Computed values

formula & space group & measured & theory & result \\
\hline
AlYN$_2$ & C2/m, #12 & - & PBEsol & shear modulus (VRH average) 59.97 GPa; modulus of elasticity (Hill average) 155.8 GPa; Hill-averaged Poisson ratio 0.299; v$_L$ (polycrystal) 6.943 km/s; transverse sound velocity v$_t$ of the polycrystalline aggregate 3.716 km/s \\
Zr$_2$Hf$_3$N$_5$ & R$\bar{3}$m, #166 & - & PET-OMAD-S (machine-learned potential) & shear modulus (VRH average) 147.6 GPa; modulus of elasticity (Hill average) 371.4 GPa; elastic tensor component C$_{11}$ 438.9 GPa; elastic tensor component C$_{12}$ 140.5 GPa; elastic tensor component C$_{13}$ 187.8 GPa; elastic tensor component C$_{33}$ 388.6 GPa \\
PbHgZn2Te4 & Cm & - & PET-OMat-S (machine-learned potential) & shear modulus (VRH average) 8.74 GPa; modulus of elasticity (Hill average) 23.29 GPa; Hill-averaged Poisson ratio 0.332; v$_L$ (polycrystal) 2.336 km/s; transverse sound velocity v$_t$ of the polycrystalline aggregate 1.171 km/s; Debye temperature from elastic constants 120.5 K \\
AlSc$_7$N$_8$ & C2/m, #12 & - & MACE-MPA-0 (machine-learned potential) & shear modulus (VRH average) 154.0 GPa; modulus of elasticity (Hill average) 369.7 GPa \\
ZrSiC$_2$ & R3m, #160 & - & PET-OMAD-S+D3(BJ) (machine-learned potential) & shear modulus (VRH average) 54.71 GPa; modulus of elasticity (Hill average) 147.9 GPa; elastic tensor component C$_{11}$ 282.0 GPa; elastic tensor component C$_{12}$ 91.89 GPa; elastic tensor component C$_{13}$ 105.4 GPa; elastic tensor component C$_{33}$ 337.0 GPa \\
RuNiCuAl3 & Amm2 & - & PET-OMat-S (machine-learned potential) & shear modulus (VRH average) 42.56 GPa; modulus of elasticity (Hill average) 117.1 GPa; Hill-averaged Poisson ratio 0.376; v$_L$ (polycrystal) 5.733 km/s; transverse sound velocity v$_t$ of the polycrystalline aggregate 2.558 km/s; Debye temperature from elastic constants 365.9 K \\
Nb$_3$HfN$_4$ & C2/c, #15 & - & PET-OMat-S (machine-learned potential) & shear modulus (VRH average) 161.6 GPa; modulus of elasticity (Hill average) 411.8 GPa; highest phonon frequency at q = 0 for the cell used in the calculation 642.9 cm-1; energy relative to the ordered Imm2 structure -6.540 meV per atom; Hill-averaged Poisson ratio 0.274; v$_L$ (polycrystal) 7.356 km/s \\
NiCu2Al2 & R3m & - & SevenNet-l3i5 (machine-learned potential) & shear modulus (VRH average) 46.42 GPa; modulus of elasticity (Hill average) 126.3 GPa; elastic tensor component C$_{11}$ 234.7 GPa; elastic tensor component C$_{12}$ 144.2 GPa; elastic tensor component C$_{13}$ 93.99 GPa; elastic tensor component C$_{33}$ 228.7 GPa \\
AlY$_4$N$_5$ & C2/m, #12 & - & MACE-MPA-0 (machine-learned potential) & shear modulus (VRH average) 94.74 GPa; modulus of elasticity (Hill average) 238.2 GPa; Hill-averaged Poisson ratio 0.257; v$_L$ (polycrystal) 7.249 km/s; transverse sound velocity v$_t$ of the polycrystalline aggregate 4.145 km/s; Debye temperature from elastic constants 574.0 K \\
rock-salt zirconium(III) nitride & Fm$\bar{3}$m, #225 & shear modulus = 153 GPa (rock salt, average shear modulus), Young's modulus = 500 GPa (cubic), C11 = 471 GPa (rock salt), C12 = 88 GPa (rock salt), C44 = 138 GPa (295 K, neutron scattering), Poisson's ratio = 0.25 & CHGNet 0.3.0 (machine-learned potential) & shear modulus (VRH average) 48.02 GPa; modulus of elasticity (Hill average) 134.3 GPa; elastic tensor component C$_{11}$ 289.9 GPa; elastic tensor component C$_{12}$ 185.1 GPa; elastic tensor component C$_{44}$ 45.30 GPa; Hill-averaged Poisson ratio 0.398 \\
HfTi$_3$CrN$_5$ & I4mm, #107 & - & PET-OMat-S (machine-learned potential) & shear modulus (VRH average) 138.1 GPa; modulus of elasticity (Hill average) 350.0 GPa; elastic tensor component C$_{11}$ 443.3 GPa; elastic tensor component C$_{12}$ 182.2 GPa; elastic tensor component C$_{13}$ 127.5 GPa; elastic tensor component C$_{33}$ 497.3 GPa \\
Ni$_2$PtCoSi$_4$ & Pm, #6 & - & PET-OMat-S (machine-learned potential) & shear modulus (VRH average) 72.98 GPa; modulus of elasticity (Hill average) 192.0 GPa \\